Calculations on α-PbO2-type SnO2 [Pbcn] with r2SCAN yield a lattice parameter a of 4.732 Å, a unit-cell edge length b of 5.743 Å, a unit cell dimension c of 5.238 Å, a density of 7.032 g/cc and an average nearest-neighbor distance of 2.035 Å. Experiment gives it a = 4.714, b = 5.727, c = 5.214 Å (powder, X-ray diffraction, on the paper's own axes). Experiment gives SnO2 (cassiterite, P42/mnm) a density of 6.99 g/cm³ (pure material). With PBEsol, we obtain for Cd2SnSiP4 [I-4, #82] (remark: doubtful) an ε_∞ (isotropic average) of 11.87 and a n_avg (long-wavelength limit, mean over directions) of 3.445. With r2SCAN+D4, we obtain for SrCaNCl [R-3m] an electron effective mass of 0.56 m0. With MS1, we obtain for MnFe2Al3 [Cmmm] a magnetic moment of 0.00 μB/atom. With PBEsol, we obtain for ZrW2Si2 [P4/mbm, #127] a near-Fermi-level density of states (DOS, window half-width ≈ 0.2 eV) of 0.609 states/eV per atom, a G_H of 61.92 GPa, a Hill Young's modulus E_H of 168.9 GPa, an elastic modulus C11 of 262.9 GPa, an elastic modulus C12 of 155.5 GPa and an elastic modulus C13 of 189.2 GPa. Calculations on Cd2HgZnSe4 [Cm, #8] with SOGGA11 yield an electron effective mass of 0.13 m0. With HSE06+BSE, we obtain for Ba2MgMoO6 [Fm-3m, #225] an E_b (lowest direct exciton) of 1.119 eV and a lowest dipole-allowed exciton energy of 3.063 eV. With PET-OMat-S (machine-learned potential), we obtain for Ga2NSb [Pmc2_1, #26] (+2.4% uniaxial strain along [100]) (remark: without LO-TO splitting) a maximum zone-center phonon frequency (no LO-TO splitting) of 509 cm-1. With PBEsol, we obtain for MgZnSe2 [R3m, #160] (-2.4% biaxial strain in the (0001) plane) an atomic volume of 23.4 Å³ per atom. Calculations on RbBeP [P-6m2, #187] with HSE06 yield a calculated direct band gap of 1.745 eV, a hole eff. mass (directional harmonic avg.) of 0.438 m0, a G_H of 34.51 GPa, a Hill Young's modulus E_H of 82.95 GPa, an elastic modulus C11 of 128.4 GPa and an elastic modulus C12 of 29.38 GPa. With r2SCAN+D3(BJ), we obtain for InGaSSe [R3m, #160] a calculated direct band gap of 1.091 eV. With r2SCAN, we obtain for In2TlAl2Sb5 [Imm2, #44] (at 6 GPa) (remark: without LO-TO splitting) a maximum zone-center phonon frequency (no LO-TO splitting) of 349 cm-1. With PET-OMat-S (machine-learned potential), we obtain for Cd3HgZn2Se6 [Cm, #8] a K_0 of 46 GPa. With PET-OMat-S (machine-learned potential), we obtain for NiCo4Pd [P2/m, #10] a K_0 of 186 GPa. With mBEEF, we obtain for C15 TaV2 an atomic volume of 14.7 Å³ per atom. Experimentally, it has a volume of 15.29 Å³/atom (diffraction). Calculations on barium aluminum tantalate [Fm-3m, #225] with PET-OMat-S (machine-learned potential) yield an isotropic Poisson ratio (VRH) of 0.267, an aggregate compressional wave velocity V_P of 6.188 km/s, a polycrystalline transverse sound velocity of 3.491 km/s and a θ_D from elastic constants of 490.9 K. With LDA, we obtain for CsClI6 [R-3m, #166] (remark: doubtful: the gap is so narrow that the bands may be inverted) an electron effective mass of 0.26 m0. With PET-OMat-S (machine-learned potential), we obtain for Ti3NiRh2 [P4/mmm] a formation energy of -0.62 eV atom⁻¹. Calculations on Mo4Ir3Rh [I4/mmm, #139] with revTPSS yield a near-Fermi-level density of states (DOS, window half-width ≈ 0.4 eV) of 0.613 states/eV per atom. With r2SCAN, we obtain for CaPtGeSi2 [I4mm, #107] (on the lattice of CaNiGeSi2) a near-Fermi-level density of states (DOS, window half-width ≈ 0.2 eV) of 0.232 states/eV per atom. With PBEsol, we obtain for wurtzite BeO [P63mc] (+2% uniaxial strain along [1-100], other dimensions held) a static dielectric constant of 7.3. In experiments on unstrained BeO (P63mc), the static permittivity is 6.7 (at 10 GHz). Calculations on HfSn3S3Se5 [P3m1] with LDA (VWN) yield a calculated direct band gap of 0.770 eV. With r2SCAN+D3(BJ), we obtain for Cr2S3Se [P3m1, #156] (at 6 GPa) a relative volume change of -9.574 %. Calculations on AuCuGa2O4 [P-6m2] (at 16 GPa) with r2SCAN+D4 yield an atomic volume of 10.6 Å³ per atom. Calculations on MgCdGe2P3As [P1, #1] (+1.5% uniaxial strain along [010]) with r2SCAN yield a lowest optical phonon frequency at Γ (imaginary shown as negative) of 74.38 cm-1, an ε_∞ (isotropic average) of 10.03 and a n_avg (long-wavelength limit, mean over directions) of 3.167. With r2SCAN+D3(BJ)-ATM, we obtain for dilithium oxide [P4_2/mnm, #136] (-3.6% biaxial strain in the (110) plane) a strain energy of 17.78 meV per atom and an average in-plane stress (σ_xx + σ_yy)/2 (tensile > 0) of -9.314 GPa. Calculations on Ba2PdAuP2 [P-6m2, #187] with HSE06 yield an atomic volume of 25.0 Å³ per atom. Calculations on W2Mo [P4/mmm, #123] with mBEEF yield an atomic volume of 15.4 Å³ per atom. Calculations on GaPOSeS2 [P1] with AFQMC yield a crystal binding energy relative to isolated atoms of 3.833 eV atom⁻¹. Calculations on Cd3InAlS6 [R3m, #160] (on the lattice of Zn3InAlS6) with rVV10 yield a lowest optical phonon frequency at Γ (imaginary shown as negative) of -30.81 cm-1. With PBEsol, we obtain for K2SnH6 [Fm-3m, #225] a formation energy of -0.02 eV atom⁻¹. With PBEsol, we obtain for K2Li2SeS [Imma] (remark: doubtful) a hole eff. mass (directional harmonic avg.) of 1.028 m0.